First-principles data

In the lab, unstrained SiO2 (amorphous, fused silica) shows a band gap of 9.0 eV (298 K).
Q: What does DSH give for orthorhombic tridymite (silica) [C222_1] (+2.4% (010) biaxial strain, out-of-plane dimension fixed)?
A: The theoretical band gap Eg is 10.59 eV.

Q: What does DFT-r2SCAN give for NiAuPd3In [P-6m2]?
A: The ΔEf is -0.17 eV per atom.

Q: What does HSE06+D3 give for C16H22Br6F2N2Pb [P-1]?
A: The mean atomic volume is 12.8 A^3/atom.

In the lab, unstrained Pt2Sn3 (P63/mmc) shows a volume of 21.08 Å³/atom (diffraction).
Q: What does DFT-PBEsol give for Pt2Sn3 [P2_1/m] (+3% biaxial strain parallel to (010))?
A: The mean atomic volume is 22.6 A^3/atom.

Task: estimate the DFT-HSE06 result for Sc2GeO5 [C2/c] (under uniaxial strain of +1% in the [010] direction).
Answer: theoretical minimum direct band gap 6.142 eV

Task: estimate the rev-vdW-DF2 result for Ga2P2SnO8 [P-3].
Answer: ΔEf -1.86 eV per atom

Q: What does SOGGA11 give for Rb2Ge2PAs [P3m1]?
A: The B0 is 30 GPa.

Q: What does GW (G0W0@HSE06) give for RbPbBi [P6_3mc] (+3% biaxial strain parallel to (11-20))?
A: The theoretical minimum direct band gap is 0.604 eV.

Measurements on UAsSe (P4/nmm) find a volume of 22.11 Å³/atom (diffraction).
Task: estimate the DFT-PBEsol result for UAsSe [P4/nmm].
Answer: mean atomic volume 20.9 A^3/atom

Q: What does DFT-PBEsol give for Nb4Mn4Ru4Al3Ga [P-43m]?
A: The electronic density of states near the Fermi level (within about 0.4 eV) is 0.849 states/eV per atom, the spin polarisation near the Fermi level is -59.16 % and the maximum local spin moment is 0.890 μB.

Q: What does AM05 give for MgZn5S6 [C222] (under uniaxial strain of -3% in the [001] direction, other dimensions fixed)?
A: The electron band mass is 0.18 m₀.

Task: estimate the PET-OMat-S (machine-learned potential) result for Sn4SbAs2 [P1] (remark: doubtful: it relaxed to a cell whose proportions differ from the given one's by over 8%).
Answer: shear sound speed (polycrystalline) 1.364 km/s and Debye temperature derived from elastic moduli 144.3 K